Calculated properties

| Crystal | Space group | System | Method | Remark | Result | experiment |
|---|---|---|---|---|---|---|
| LuPt5As | P4/mmm | - | PBEsol | - | C33 305.7 GPa; C44 71.62 GPa; polycrystalline Poisson's ratio ν (Hill average) 0.342; polycrystalline longitudinal sound velocity 4.170 km/s; S-wave velocity of the polycrystalline material 2.043 km/s; Debye temperature derived from elastic moduli 268.7 K | - |
| C6H2B2Cl2O4 | P-1 | at 2 GPa | r²SCAN+D4 | doubtful | hole conductivity effective mass (directional harmonic mean) 1.479 m₀ | - |
| Ru3CuGa4 | R-3m | at 8 GPa | MS-PBEl | - | computed band-gap energy 0.0 eV | - |
| LiCN | Cc | at 0.5 GPa | vdW-DF-C09 | - | average volume per atom 14 Å³/atom | LiCN (Pnma) at ambient pressure: volume = 17.69 Å³/atom (diffraction) |
| ScAgHfSe4 | Imma | - | MACE-MPA-0+D3(BJ) (machine-learned potential) | without LO-TO splitting | highest-frequency Γ mode without LO–TO splitting 255 cm^-1 | - |
| Fe7Co | I4/mmm | - | vdW-DF2 | - | magnetic moment per atom 2.3 μB per atom | - |
| AgCu5P | P4/mmm | -1.2% biaxial strain in the (100) plane | LDA | - | D(E) averaged from about 0.2 eV below to about 0.2 eV above E_F 0.316 states/eV per atom | - |
| Mg3Ag2P2S | P4/mmm | - | PET-OMAD-S (machine-learned potential) | - | C11 119.4 GPa; C12 55.37 GPa; C13 57.69 GPa; C33 133.8 GPa; C44 -8.65 GPa | - |